Computed values

Ta₂Mo₃ (space group P4/mmm) was studied in DFT-PBEsol (remark: without LO-TO splitting), where its maximum zone-center phonon frequency (no LO-TO splitting) equals 260 cm⁻¹.

Within EAM (force field), a Ti₂Pt₃(010) slab (space group Cmcm) (4.7 Å film) is found to have a surface energy γ of 1.8 J m-2.

Within HISS, a trigonal K₂SiH₆(112̄0) slab (7.9 Å film) is found to have a theoretical E_g (direct) of 2.669 eV.

Within SevenNet-0 (machine-learned potential), MgYPd₄SnPb (space group C2/m) is found to have a K_0 of 92 GPa.

Within DFT-PBEsol, the (100) surface of RbLiCl2 (space group P4/nmm) (9.4 Å film) is found to have a CBM depth below vacuum of 1.5 eV.

a Sr₃V₂O₈(100) slab (space group C2) (13.1 Å film) was studied in BLYP, where its theoretical E_g (direct) equals 3.093 eV. When bulk Sr3V2O8 (rhombohedral, R-3m) is measured, the optical gap is 3.85 eV (fundamental absorption boundary, optical absorption).

Ti₃Nb₃GeSi₂ (space group P6̄2m) was studied in DFT-r2SCAN, where its ΔE_f equals -0.7 eV per atom.

Within PBEsol+DMFT, ZrTiGe (space group Ima2) is found to have a max. long-lived d moment (PM state) of 0.094 Bohr magnetons, a largest unscreened (instantaneous) d-shell local moment of 1.638 Bohr magnetons and a mass enhancement m*/m of 1.113.

Within BLYP, an YNbO₄(010) slab (space group P2/c) (5.4 Å film) (remark: doubtful: it includes the strain energy of another functional's geometry) is found to have a surface energy γ of 1.0 J m-2.

ScIr₆Si₄ (space group P6̄m2) was studied in OFR2, where its near-Fermi-level density of states (DOS, window half-width ≈ 0.4 eV) equals 0.348 states/eV per atom.

Within N12, a neutral vacancy on the La sublattice (site 3 of 3) in La₇Bi₃N₂ (space group I4/mmm) (24-atom cell, from the pure elements) (remark: doubtful: it includes the strain energy of another functional's geometry) is found to have an energy of formation of 1.7 eV.

Within r2SCAN+SOC, the (100) surface of LaRu2GeN (space group Cmcm) (3.9 Å film) (remark: doubtful: it includes the strain energy of another functional's geometry) is found to have a surface energy γ of 1.6 J m-2.

Within DFT-r2SCAN, a Ga-for-Au substitution in Sr₂CoAuN (space group P4/mmm) (1 in 6) is found to have an a of 5.408 Å, a length of lattice vector c of 3.525 Å, an average of the 14 shortest interatomic distances from the doping site of 3.438 Å and a change in average atomic volume of 0.398 %.

Within DFT-HSE06, Pd₂Ge (space group P31m) is found to have a near-Fermi-level density of states (DOS, window half-width ≈ 0.4 eV) of 0.181 states/eV per atom.

Within rVV10, LiCa₅Zn₅Sn (space group Imm2) (remark: doubtful: it includes the strain energy of another functional's geometry) is found to have a ΔE_f of -0.3 eV per atom.

a SrPdZnSn₂(100) slab (space group P4/nmm) (9.1 Å film) was studied in r2SCAN+D3(BJ) (remark: doubtful), where its near-Fermi-level density of states (DOS, window half-width ≈ 0.2 eV) equals 0.518 states/eV per atom.

Within DFT-r2SCAN, ZrPt₈ (space group I4/mmm) is found to have a ΔE_f of -0.5 eV per atom.

Within DFT (LDA), Hf6MnAsP (space group P-6) (remark: doubtful: it includes the strain energy of another functional's geometry) is found to have a ΔE_f of -0.7 eV per atom.

Li2RaSnSe4 (space group I-42m) was studied in DFT-HSE06, where its theoretical bandgap equals 2.8 eV.

Within DFT-r2SCAN, a Hg-for-In substitution in V₄InC₂Sb (space group P6̄m2) (1 in 4) is found to have an energy of substitution of 0.3 eV.

Within DFT-HSE06, a vanadium-for-Zr substitution in Ruddlesden-Popper Ba₂ZrO₄ (1 in 5) is found to have a theoretical electronic gap between occupied and empty levels of 3.235 eV, a net magnetic moment of the simulation cell (spin only) of 1 Bohr magnetons and a maximum spin magnetic moment on a single atom of 0.855 Bohr magnetons.

Within HSE06+D3, a two-dimensional crystal of Sn₂SSe₃ (space group Pmn2₁) (2 layers) (remark: doubtful) is found to have an E_vac − E_VBM of 6.5 eV.

Nb substituting for Mo in La2MoO5 (space group I4/m) (1 in 4) was studied in TASK (remark: doubtful: the run may have ended in a false, metastable or unconverged electronic or spin state), where its net magnetic moment of the simulation cell (spin only) equals 2.995 Bohr magnetons and its maximum spin magnetic moment on a single atom equals 0.623 Bohr magnetons.

A Ti-for-Mg substitution (site 2 of 2) in Mg₃V₂O₈ (space group Cmce) (1 in 6) was studied in PBEsol+U, where its net magnetic moment of the simulation cell (spin only) equals 2 Bohr magnetons and its maximum spin magnetic moment on a single atom equals 0.958 Bohr magnetons.

Ru₂NiAg (space group Cmmm) was studied in rev-vdW-DF2, where its near-Fermi-level density of states (DOS, window half-width ≈ 0.4 eV) equals 1.445 states/eV per atom.

a FeTeO₃F(001) slab (space group P2₁/c) (12.3 Å film) was studied in DFT-HSE06 (remark: not the ground state), where its E_vac − E_VBM equals 6.7 eV.

an In₂Al₂AsSb₃(112̄0) slab (space group P3m1) (11.0 Å film) was studied in DFT-PBEsol, where its theoretical E_g (direct) equals 0.896 eV.

A two-dimensional crystal of HfMo₂O₈ (space group P3̄m1) (1 layer) was studied in r2SCAN+rVV10, where its nearest-neighbor distance averaged over all atoms equals 1.780 Å, its out-of-plane distance between the outermost atoms equals 6.916 Å and its a equals 5.851 Å.

Within DFT-HSE06, a PtCu₃(0001) slab (space group P6₃/mmc) (6.3 Å film) is found to have a near-Fermi-level density of states (DOS, window half-width ≈ 0.2 eV) of 0.261 states/eV per atom.

Within DFT-r2SCAN, Cr4BiSe8 (space group R-3m) is found to have a near-Fermi-level density of states (DOS, window half-width ≈ 0.4 eV) of 0.352 states/eV per atom, an electron spin polarization in an energy window around E_F of 74.80 % and a maximum spin magnetic moment on a single atom of 3.139 Bohr magnetons.

a Hf₃ZrRh₂(110) slab (space group P4/mmm) (9.2 Å film) was studied in DFT (LDA), where its near-Fermi-level density of states (DOS, window half-width ≈ 0.2 eV) equals 0.818 states/eV per atom.

triclinic CuWO₄ was studied in revM11 (remark: not the ground state), where its theoretical electronic gap between occupied and empty levels equals 8.340 eV and its maximum spin magnetic moment on a single atom equals 0.782 Bohr magnetons. Experiment gives it an ordered moment of 0.67 μB (for Cu).